First-principles data

Compound & Symmetry & Case & lab value & Functional & Remark & Result \\
\hline
high quartz (silicon dioxide) & - & under uniaxial strain of +1% in the [11$\bar{2}$0] direction & - & PET-OMAD-S (machine-learned potential) & - & strain energy per atom 0.518 meV atom⁻¹; uniaxial stress (tension positive) 1.198 GPa \\
VW$_3$Ge$_4$Si$_4$ & Imm2, #44 & - & - & DFT-PBEsol & - & ΔE$_f$ -0.25 eV/atom \\
KLaSn$_2$O$_6$ & P4/mmm, #123 & - & - & LAK & doubtful: it includes the strain energy of another functional's geometry & ΔE$_f$ -2.49 eV/atom \\
PbHf$_3$Se$_8$ & Cmmm, #65 & uniaxially strained by +1.5% along [010], zero transverse strain & - & DFT-PBEsol & - & strain energy per atom 2.221 meV atom⁻¹; uniaxial stress (tension positive) 1.755 GPa \\
rock-salt TiN & Fm-3m & +2% uniaxial strain along [001] & - & DFT-PBE & doubtful: it includes the strain energy of another functional's geometry & strain energy per atom 0.109 meV atom⁻¹ \\
GaAlN$_2$ & P3m1, #156 & (0001)-plane biaxial strain: +2.25%, cell clamped out of plane & Al0.5Ga0.5N (alloy, P63mc): electronic permittivity = 4.4 (film, in the basal plane, infrared ellipsometry) & DFT-PBE & - & frequency of the lowest Γ-point optical mode (negative values denote imaginary frequencies) 185.6 cm⁻¹; average ε$_∞$ 5.332; direction-averaged n(0) 2.309; birefringence n$_∥$ − n$_⊥$ relative to the optic axis 0.019 \\
zirconium oxide & Pca2$_1$, #29 & - & volume = 11.28 Å³/atom (diffraction) & DFT-PBEsol & - & atomic volume 11.2 Å³/atom \\
BaSrTi2O6 & Cm & - & BaSrTi2O6 (alloy, Pm-3m): smallest direct gap = 3.96 eV (film, optical transmittance) & DFT-PBE & - & calculated minimum vertical band gap 2.619 eV \\